Computed values

tetragonal TaTiNb4Ge4 [P4/m], +0.75% biaxial strain in the (110) plane by r2SCAN meta-GGA => cell volume per atom 16.7 Å3/atom
α-yttrium fluorosulfide [P4/nmm] by LDA (VWN) => calculated band gap 1.06 eV
tetragonal MgZn2S2Se [I4mm] by r2SCAN meta-GGA => formation energy -0.96 eV per atom
trigonal Ge4Sn2SeTe5 [P3m1] by DFT (PBEsol) => calculated E_g^dir 0.376 eV
BaSrH2Br4 [P1], P1 order with 58% unlike pairs by HSE06 hybrid DFT => formation energy -1.81 eV per atom
monoclinic Sn3Se4 [C2/m], -3% biaxial strain in the (001) plane, other dimensions held by WC => N(E) within ~0.2 eV of E_F 0.358 states/eV per atom
BaCu4Sb2 [R-3m] by r2SCAN meta-GGA => formation energy -0.31 eV per atom
orthorhombic Zr2Ru3CoSi2Ge [Amm2] by DFT (PBEsol) => cell volume per atom 14.7 Å3/atom
CoCu3C6N6 [P-31m] by HSE06 hybrid DFT => calculated band gap 4.26 eV
chalcopyrite silver aluminum sulfide by r2SCAN meta-GGA => cell volume per atom 21.2 Å3/atom [measured: volume 20.80 Å³/atom (diffraction)]
tetragonal Zn2PbSe4 [I-42m] by r2SCAN meta-GGA => minimum optical phonon frequency ω_min at the Γ point (imaginary modes negative) 63.41 cm-1
tetragonal HfTa3W4 [P4/mmm] by SG4 => N(E) within ~0.2 eV of E_F 0.923 states/eV per atom
orthorhombic Ba2Sc2S5 [Ima2] by B3LYP => calculated band gap 2.91 eV
monoclinic C10H6O6 [C2/c] by HSE06+D3 => calculated E_g^dir 3.503 eV
SrW2Se6 [C2/m] by r2SCAN meta-GGA => cell volume per atom 27.3 Å3/atom
vacancy-ordered double perovskite cesium hexachlorostannate [Fm-3m] by r2SCAN meta-GGA => calculated E_g^dir 3.202 eV [measured: optical gap 4.4 eV (cubic vacancy-ordered perovskite, powder, optical absorption)]
triclinic MgIn7La4Pt2Li2 [P1], -1% biaxial strain in the (001) plane by DFT (PBEsol) => cell volume per atom 23.1 Å3/atom
trigonal Au7Si2 [P-3m1] by PET-OMat-S (machine-learned potential) => C11 122.4 GPa, C12 149.1 GPa, C13 102.8 GPa, C33 108.0 GPa, C44 -0.81 GPa
triclinic YBrClI [P-1], -1% uniaxial strain along [010] by r2SCAN+D3(BJ) => cell volume per atom 30.5 Å3/atom
trigonal ZnSnSeTe [P3m1] by SCAN (remark: doubtful: it includes the strain energy of another functional's geometry) => formation energy -0.33 eV per atom
TiCu2Pt [P4/mmm] by DFT (PBEsol) => formation energy -0.29 eV per atom
tetragonal CuMoFe2Pt4 [P4/mmm] by HSE06 hybrid DFT => N(E) within ~0.2 eV of E_F 0.381 states/eV per atom, spin polarization around the Fermi energy -18.97 %, largest on-site spin moment 3.540 Bohr magnetons
monoclinic C12H6N2O2S [P21/c] by r2SCAN+D4 => CBM effective mass 5.66 m_e
TiVCSi [P-3m1] by LDA (VWN) => N(E) within ~0.2 eV of E_F 0.448 states/eV per atom
TaSn3S5Te3 [P3m1] by r2SCAN+D3(BJ) => cell volume per atom 24.6 Å3/atom
orthorhombic ordered Sc4As0.5P0.5Bi3 [Immm], +1% biaxial strain in the (100) plane by BEEF-vdW => cell volume per atom 26.1 Å3/atom
rhombohedral Be2Zn5S4Se3 [R3m] by DFT (PBEsol) => cell volume per atom 19.1 Å3/atom
rhombohedral Si5CSn4 [R3m] by SCAN+rVV10 => N(E) within ~0.2 eV of E_F 0.066 states/eV per atom
rhombohedral Nb5Ga2C3 [R-3m] by MACE-MPA-0 (machine-learned potential) => bulk modulus B 201 GPa
Nb2Ni2Zn3 [C2/m], +2% uniaxial strain along [010] by DFT (PBEsol) => N(E) within ~0.2 eV of E_F 0.640 states/eV per atom, energy difference ΔE with respect to the unstrained lattice 2.211 meV atom⁻¹, uniaxial stress (tension positive) 2.792 GPa
tetragonal MnCu14Sn [P4/mmm] by SevenNet-l3i5 (machine-learned potential) => bulk modulus B 138 GPa
tetragonal Fe5CoRh2 [I4/mmm], -1.5% biaxial strain in the (001) plane by r2SCAN meta-GGA => N(E) within ~0.2 eV of E_F 0.285 states/eV per atom, spin polarization around the Fermi energy -9.56 %, largest on-site spin moment 3.187 Bohr magnetons, energy difference ΔE with respect to the unstrained lattice 5.321 meV atom⁻¹, half-trace of the in-plane stress tensor (compression negative) -4.486 GPa